When CS2 in Cmce is calculated with r2SCAN+rVV10, the mean atomic volume is 25 Å3/atom. We ran PBEsol on rhombohedral ScAgSeS in R3m, No. 160 (cell parameters taken from AgInSeS) and found that its calculated electronic band gap is 1.0 eV. When monoclinic chromium vanadate (CrVO4) in C2/m, No. 12 is calculated with SevenNet-l3i5 (machine-learned potential), the mean atomic volume is 12 Å3/atom. In the lab, CrVO4 (Cmcm) shows a volume of 11.38 Å³/atom (diffraction). We ran MACE-MPA-0 (machine-learned potential) on Ta6PtAl2 in P-62m and found that its elastic stiffness constant C44 is 74.49 GPa, its Poisson's ratio (Voigt–Reuss–Hill average) is 0.377, its isotropic aggregate VP is 4.524 km/s, its aggregate shear-wave velocity VS is 2.012 km/s and its θD^el is 260.8 K. When LuGaF6 in R-3 is calculated with r2SCAN, the mean atomic volume is 14 Å3/atom. When Sc3RhNi2Ge3 in Amm2 is calculated with AM05, the average DOS within approximately ±0.2 eV of the Fermi level is 0.504 states/eV per atom. We ran PET-OMat-S (machine-learned potential) on tetragonal AuIr3Y4 in P4/mmm, No. 123 and found that its elastic stiffness constant C44 is 49.28 GPa, its Poisson's ratio (Voigt–Reuss–Hill average) is 0.353, its isotropic aggregate VP is 3.805 km/s, its aggregate shear-wave velocity VS is 1.814 km/s and its θD^el is 220.4 K. We ran PBEsol on orthorhombic GaAlHgNi3 in Pmmm, No. 47 (biaxially strained by -1% in the (001) plane) and found that its calculated electronic band gap is 0.0 eV.